Simulation summary

Within PBE, Na3RbO2 in No. 191 is found to have an average volume per atom of 17.6 A^3/atom.

indium metal in No. 229 was studied in SevenNet-0 (machine-learned potential), where its average volume per atom equals 27.8 A^3/atom. Experiment gives In (I4/mmm) a volume of 26.02 Å³/atom (diffraction).